With r²SCAN and r²SCAN+rVV10, we obtain for C₁₀H₁₂Nd₂O₁₄ (P1̄, No. 2) an electronic dielectric constant of 2.71, a lattice contribution to the permittivity ε_latt of 2.36, a refractive index n of 1.65, a birefringence of 0.077, a below-bandgap Fresnel reflectance of 0.060 and an electronic polarizability of 32.0 Å³ per formula unit.

With HSE06, we obtain for sodium magnesium trifluoride (Pnma, No. 62) an electronic dielectric constant of 1.87, a refractive index n of 1.37, a birefringence of 0.001, a below-bandgap Fresnel reflectance of 0.024 and an electronic polarizability of 2.98 Å³ per formula unit. When NaMgF3 (Pnma) is measured, the refractive index is 1.364 (orthorhombic perovskite (neighborite), at 589 nm) and the size of the birefringence is 0.003 (neighborite, at 589 nm).

With HSE06, we obtain for Ba₄Se₃S (Pmmm, No. 47) an electronic dielectric constant of 4.59, a refractive index n of 2.14, a birefringence of 0.001, a below-bandgap Fresnel reflectance of 0.132 and an electronic polarizability of 36.6 Å³ per formula unit.

With HSE06, we obtain for dilithium oxide (P4₂/mnm, No. 136) an electronic dielectric constant of 2.71, a refractive index n of 1.65, a birefringence of 0.107, a below-bandgap Fresnel reflectance of 0.060 and an electronic polarizability of 2.42 Å³ per formula unit. Experimentally, Li2O (Fm-3m) has an electronic permittivity of 2.68 (infrared reflectivity). Experimentally, Li2O (cubic, Fm-3m) has a refractive index of 1.644 (at 589 nm, 298 K).

With PBEsol+U, we obtain for CrSnRuO₆ (P4₂nm, No. 102) an electronic dielectric constant of 12.1, a lattice contribution to the permittivity ε_latt of 9.12, a refractive index n of 3.47, a birefringence of 0.117, a below-bandgap Fresnel reflectance of 0.306 and an electronic polarizability of 18.4 Å³ per formula unit.

Calculations on LiLa4AuO8 (Cmmm) with r2SCAN yield an electronic dielectric constant of 4.50, a lattice contribution to the permittivity ε_latt of 14.5, a refractive index n of 2.12, a birefringence of 0.126, a below-bandgap Fresnel reflectance of 0.129 and an electronic polarizability of 26.6 Å³ per formula unit.

With HSE06, we obtain for Ga2Cr4O9 (P-3c1) an electronic dielectric constant of 4.74, a refractive index n of 2.18, a birefringence of 0.007, a below-bandgap Fresnel reflectance of 0.137 and an electronic polarizability of 19.3 Å³ per formula unit.

With r²SCAN and HSE06, we obtain for AgAuF7 (Pnma) (remark: has imaginary modes) an electronic dielectric constant of 3.11, a lattice contribution to the permittivity ε_latt of 1.50, a refractive index n of 1.76, a birefringence of 0.298, a below-bandgap Fresnel reflectance of 0.076 and an electronic polarizability of 13.7 Å³ per formula unit.

Calculations on Al(OH)2Br·2H2O (C2/c) with HSE06 yield an electronic dielectric constant of 2.40, a refractive index n of 1.55, a birefringence of 0.059, a below-bandgap Fresnel reflectance of 0.046 and an electronic polarizability of 9.78 Å³ per formula unit.

Calculations on Sr₂OSe (P4/nmm, No. 129) with r²SCAN and r²SCAN+rVV10 yield an electronic dielectric constant of 4.31, a lattice contribution to the permittivity ε_latt of 9.66, a refractive index n of 2.08, a birefringence of 0.055, a below-bandgap Fresnel reflectance of 0.122 and an electronic polarizability of 12.2 Å³ per formula unit.

With HSE06, we obtain for Ba₃Mo₂O₆N₂ (R3̄m, No. 166) an electronic dielectric constant of 3.78, a refractive index n of 1.95, a birefringence of 0.129, a below-bandgap Fresnel reflectance of 0.103 and an electronic polarizability of 25.5 Å³ per formula unit.

With HSE06, we obtain for CdBeO₂ (Pna2₁, No. 33) an electronic dielectric constant of 3.86, a refractive index n of 1.96, a birefringence of 0.052, a below-bandgap Fresnel reflectance of 0.106 and an electronic polarizability of 4.89 Å³ per formula unit.